First-principles data

Sr2NiH2O2 (Fmmm) by r²SCAN → volume 15.1 Å³ per atom
NaEuBO3 (C2/m) by r²SCAN → volume 12.1 Å³ per atom
CuPdO2 (Pmmm) by GGA-PBE → volume 12.1 Å³ per atom
Cs4KBr5 (R-3m) by r2SCAN+rVV10 → volume 37.3 Å³ per atom
V2PtC (P63/mmc) by r²SCAN → volume 11.7 Å³ per atom
KNaAlF5 (P4/mmm) by r2SCAN+rVV10 → volume 14.3 Å³ per atom
sodium hexachloromolybdate(III) (P-31c) by r2SCAN+rVV10 → volume 24.2 Å³ per atom; vs measured: volume 25.05 Å³/atom (293 K, diffraction)
PbFCl-type strontium chlorofluoride by r2SCAN0 → volume 19.6 Å³ per atom; vs measured: volume 19.74 Å³/atom (diffraction)